DFT results

Calculations on IrNi3Cu2 (P-3m1) with HSEsol (remark: doubtful) yield a mean atomic volume of 11.8 Å3/atom. With PBEsol, we obtain for IrPd2 (Pnma) a mean atomic volume of 14.3 Å3/atom. Calculations on Sc5RhAu4 (P4/mmm) with r²SCAN yield a mean atomic volume of 18.9 Å3/atom. Calculations on Cd3Hg2ZnTe6 (P3m1) (+2.4% equibiaxial strain in (0001)) with r²SCAN yield a mean atomic volume of 35.3 Å3/atom. With r²SCAN, we obtain for Sn3CGe2 (Imm2) (pressurized to 6 GPa) a mean atomic volume of 22.3 Å3/atom. With rVV10, we obtain for Hf5PbSe8 (C2/m) a mean atomic volume of 24.1 Å3/atom. With PET-OMat-S (machine-learned potential), we obtain for Cd6S2SeTe3 (P3m1) a mean atomic volume of 31.7 Å3/atom. Calculations on Mn2Ir4GaAl (P4/mmm) with PET-OMat-S (machine-learned potential) yield a mean atomic volume of 13.9 Å3/atom. Calculations on CdHgZn4Te6 (P3m1) with MACE-MPA-0+D3(BJ) (machine-learned potential) yield a mean atomic volume of 30.8 Å3/atom. Calculations on Ge5SSe2Te2 (R-3m) (pressurized to 3 GPa) with r²SCAN yield a mean atomic volume of 22.3 Å3/atom. Calculations on NaHF2 (R-3m) with r²SCAN yield a mean atomic volume of 11.5 Å3/atom. Experiment gives it a volume of 11.98 Å³/atom (diffraction). Calculations on PdNiGe (P4/nmm) with r²SCAN+rVV10 yield a mean atomic volume of 13.3 Å3/atom. With r²SCAN, we obtain for Zr2MnCu (Immm) a mean atomic volume of 16.6 Å3/atom. Calculations on PbCd2Se2Te (P3m1) with SCAN yield a mean atomic volume of 26.3 Å3/atom. With HSE06, we obtain for Ba2Pd3As3 (Immm) a mean atomic volume of 22.6 Å3/atom. Calculations on WN2 (R-3m) with HSE03 yield a mean atomic volume of 9.6 Å3/atom.